Calculated properties

Crystal  Symmetry  Case  experimental value  Method  Remark  Result
monoclinic PbHg3TeSe3  Cm, monoclinic  -  -  LDA  -  formation energy per atom -0.18 eV per atom
tetragonal Ba4BiTe2I  I4/mmm, tetragonal  -  -  WC  doubtful: it includes the strain energy of another functional's geometry  formation energy per atom -1.61 eV per atom
orthorhombic CaZnSSe  Pmm2, orthorhombic  -  -  evGW0@r2SCAN  -  calculated direct band gap 3.405 eV
TaFe2Rh  I4/mmm  -  -  r2SCAN  -  second-order elastic constant C12 268.8 GPa; second-order elastic constant C13 133.3 GPa; second-order elastic constant C33 271.9 GPa; second-order elastic constant C44 79.88 GPa; largest single-site spin moment (m_max) 2.752 μ_B; Hill-averaged Poisson ratio 0.408
hexagonal K2TiH6  P-62m, hexagonal  -  -  LDA  -  calculated band gap 2.85 eV
tetragonal CuInSn  P4/nmm, tetragonal  -  -  r2SCAN  -  average volume per atom 21.4 Å3/atom
MnZn2CoSe4  P-42m  -  -  SCAN  -  net spin moment 1.00 μB/atom
tetragonal Ca3Sc2O6  I4/mmm, tetragonal  with the lattice vectors of Ca3Al2O6  -  r2SCAN  -  static dielectric constant 32.7
SrMg2As2O8  R-3  -  -  HSE06  -  calculated band gap 5.53 eV
monoclinic ZnV2O6  C2, monoclinic  (100)-plane biaxial strain: -0.75%  unstrained ZnV2O6 (C2/m): band gap = 2.09 eV (powder, diffuse reflectance)  optB86b-vdW  -  calculated band gap 2.55 eV
monoclinic CsHBrI  Pm, monoclinic  -  -  RPA@r2SCAN  -  formation energy per atom -1.09 eV per atom
rhombohedral CaLa2SiO6  R-3, rhombohedral  -  -  LAK  -  average volume per atom 12.7 Å3/atom
cubic Ba3InO  Pm-3m, cubic  -  -  r2SCAN  -  N(E) within ~0.2 eV of E_F 0.940 states/eV per atom; free-carrier plasma energy averaged over all directions 3.205 eV; ρ × λ (directional average) 16.64 10⁻¹⁶ Ω m²
orthorhombic Sc4Mo2AsTe  Cmmm, orthorhombic  -  -  WC  -  calculated band gap 0.00 eV
orthorhombic TaVPt6  Cmmm, orthorhombic  -  -  HSE06  -  N(E) within ~0.4 eV of E_F 0.438 states/eV per atom; spin polarization P close to the Fermi level 21.70 %; Hill shear modulus 119.0 GPa; polycrystalline Young's modulus (Hill) 311.0 GPa; highest Γ-point phonon frequency of the simulation cell 216.0 cm^-1; largest single-site spin moment (m_max) 1.829 μ_B
orthorhombic ordered Hg0.2Zn0.8Te  Imm2, orthorhombic  -  -  SG4  -  effective mass of electrons 0.06 m₀